{"compound": "BiNbO6Sr2", "space_group": "Pmm2", "system": "at a pressure of 4 GPa", "method": "DFT-PBEsol", "lattice constant a [Å]": 3.960, "lattice constant b [Å]": 7.665, "lattice constant c [Å]": 5.163, "density [g/cm³]": 6.073, "mean distance to the nearest neighbour [Å]": 2.074, "shortest distance from Sr to its first shell of neighbours [Å]": 2.366}
{"compound": "RuPdGe", "space_group": "P4/nmm", "system": "+3% biaxial strain in the (001) plane", "method": "DFT-PBE", "lattice constant a [Å]": 3.968, "lattice constant c [Å]": 6.086, "density [g/cm³]": 9.709, "mean distance to the nearest neighbour [Å]": 2.474, "shortest distance from Ge to its first shell of neighbours [Å]": 2.459, "longest distance from Ge to its first shell of neighbours [Å]": 2.864}
{"compound": "Ba4BiSb", "space_group": "I4mm", "method": "DFT-PBE", "lattice constant a [Å]": 5.331, "lattice constant c [Å]": 19.17, "density [g/cm³]": 5.363, "mean distance to the nearest neighbour [Å]": 3.603, "shortest distance from Sb to its first shell of neighbours [Å]": 3.560, "longest distance from Sb to its first shell of neighbours [Å]": 3.870}
{"compound": "Fe6MnPdPt2", "space_group": "P4mm", "system": "uniaxial strain ∥ [001]: +1%", "method": "DFT-PBEsol", "lattice constant a [Å]": 2.695, "lattice constant c [Å]": 16.99, "density [g/cm³]": 11.94, "mean distance to the nearest neighbour [Å]": 2.527, "shortest distance from Mn to its first shell of neighbours [Å]": 2.396, "longest distance from Mn to its first shell of neighbours [Å]": 2.403}
{"compound": "CsCl-type MnPt", "system": "at a pressure of 10 GPa", "method": "DFT-PBEsol", "lattice constant a [Å]": 3.031, "density [g/cm³]": 14.92, "mean distance to the nearest neighbour [Å]": 2.624, "shortest distance from Pt to another atom [Å]": 2.624}
{"compound": "SnPbGeSi", "space_group": "Pmm2", "system": "+1.5% biaxial strain in the (001) plane", "method": "DFT-PBEsol", "lattice constant a [Å]": 4.408, "lattice constant b [Å]": 4.414, "lattice constant c [Å]": 18.22, "density [g/cm³]": 5.995, "mean distance to the nearest neighbour [Å]": 2.665, "shortest distance from Pb to its first shell of neighbours [Å]": 2.684}
{"compound": "ordered Zr0.75Hf0.25O2", "space_group": "P4/mmm", "system": "at a pressure of 4.5 GPa", "method": "DFT-r2SCAN", "lattice constant a [Å]": 3.573, "lattice constant c [Å]": 10.11, "density [g/cm³]": 7.466, "mean distance to the nearest neighbour [Å]": 2.187, "shortest distance from Hf to its first shell of neighbours [Å]": 2.182, "longest distance from Hf to its first shell of neighbours [Å]": 2.182}
{"compound": "F6NiRbRh", "space_group": "Imma", "method": "PBE+U", "lattice constant a [Å]": 7.317, "lattice constant b [Å]": 7.353, "lattice constant c [Å]": 10.50}
{"compound": "CdNi2Pr2", "space_group": "P4/mbm", "method": "DFT-PBE", "lattice constant a [Å]": 7.517, "lattice constant c [Å]": 3.903, "observed": "a = 7.529, c = 3.809 Å (diffraction)"}
{"compound": "rhombohedral Bi", "space_group": "R-3m", "method": "DFT-PBEsol", "lattice constant a [Å]": 4.526, "lattice constant c [Å]": 11.64, "density [g/cm³]": 10.08, "mean distance to the nearest neighbour [Å]": 3.079, "observed": "a = 4.55 Å (hexagonal axes), density 9747 kg/m³, or 9.747 g/cm³"}
{"compound": "CdGe2O7Sn", "space_group": "C2", "system": "biaxially strained by -0.8% in the (001) plane", "method": "DFT-r2SCAN", "lattice constant a [Å]": 6.857, "lattice constant b [Å]": 8.600, "lattice constant c [Å]": 4.902, "density [g/cm³]": 5.732, "mean distance to the nearest neighbour [Å]": 1.815, "shortest distance from Sn to its first shell of neighbours [Å]": 2.039}
{"compound": "ordered Hf0.75Ti0.25O2", "space_group": "I-42m", "method": "DFT-PBEsol", "lattice constant a [Å]": 4.984, "lattice constant c [Å]": 10.29, "density [g/cm³]": 9.237, "mean distance to the nearest neighbour [Å]": 1.970}
{"compound": "V3GeO8", "space_group": "C2", "method": "PBE+U", "lattice constant a [Å]": 10.79, "lattice constant b [Å]": 4.752, "lattice constant c [Å]": 4.838, "β of the conventional cell [°]": 111.2}
{"compound": "KP3Sn3", "space_group": "Pnma", "system": "uniaxial strain ∥ [010]: -3.6%", "method": "DFT-PBE", "lattice constant a [Å]": 10.62, "lattice constant b [Å]": 3.862, "lattice constant c [Å]": 19.97, "density [g/cm³]": 3.957, "mean distance to the nearest neighbour [Å]": 2.669, "shortest distance from K to its first shell of neighbours [Å]": 3.315}
{"compound": "AgCa", "space_group": "Cmcm", "system": "biaxially strained by +1% in the (001) plane", "method": "DFT-r2SCAN", "lattice constant a [Å]": 4.156, "lattice constant b [Å]": 11.43, "lattice constant c [Å]": 4.578, "density [g/cm³]": 4.519, "mean distance to the nearest neighbour [Å]": 3.013, "shortest distance from Ag to its first shell of neighbours [Å]": 2.838, "observed": "AgCa (Cmcm): a = 4.052, b = 11.447, c = 4.644 Å (single crystal, single-crystal X-ray diffraction, on the paper's own axes)"}
{"compound": "Sr2RuNbO6", "space_group": "P4/mmm", "system": "at 3 GPa", "method": "DFT-PBEsol", "lattice constant a [Å]": 5.563, "lattice constant c [Å]": 3.953, "density [g/cm³]": 6.313, "mean distance to the nearest neighbour [Å]": 2.122, "shortest distance from Sr to its first shell of neighbours [Å]": 2.782, "longest distance from Sr to its first shell of neighbours [Å]": 2.789}